Calculated properties

Crystal, Symmetry, System, Theory, Result, experimental value
BeGa2O4, Pm, -, r2SCAN, heat of formation -2.26 eV/atom, -
rhombohedral SrAgGe, R32, -, r2SCAN, V/N 24.7 Å³ per atom, -
triclinic Cr₂O₄(IO₃), P1, -, r2SCAN+rVV10, heat of formation -1.43 eV/atom, -
tetragonal CsMgSb, P4/nmm, -, r2SCAN, K0 19 GPa, -
orthorhombic manganese ferrite, Imma, transition: Curie, "PBE+U linear response, mean field", mean-field Curie temperature from linear-response theory 853 K, -
tetragonal Zr₃Ni₄Sb₂As₂, I4̄2m, -, r2SCAN, V/N 18.9 Å³ per atom, -
tetragonal sulfur dibromide, I4̄2d, -, r2SCAN+rVV10, V/N 30.0 Å³ per atom, -
rhombohedral thallium monotelluride, R3m, -, r2SCAN+rVV10, heat of formation -0.12 eV/atom, "TlTe (I4/mcm): formation enthalpy = -45 kJ/mol, or -0.233 eV per atom (at 298 K, by electromotive force measurements)"
hexagonal Ca₂EuPt₃P₃, P6̄2m, -, PBE, net magnetic moment μ 0.73 Bohr magnetons per atom, -
tetragonal CsHgCl₃, I4/mcm, -, HSE06, calculated Eg (direct) 1.49 eV, -
monoclinic zinc phosphorus trisulfide, C2/m, -, r2SCAN, clamped-ion permittivity ε∞ computed with the r2SCAN functional 6.05, -
RbKNaSb, P63mc, -, HSEsol, V/N 38.4 Å³ per atom, -
Heusler TmNi₂Sn, -, -, PBE, theoretical density 10.12 g/cm³; energy relative to competing phases 33 meV/atom; D(EF) 0.69 per eV per atom, -
monoclinic CsZn₂InTe₄, P2, -, r2SCAN, heat of formation -0.66 eV/atom, -
trigonal Lu₄O₄TeSe, P3̄m1, -, HSE06, calculated bandgap 1.14 eV, -
cubic RhPSe, P2₁3, -, r2SCAN+rVV10, V/N 16.3 Å³ per atom, -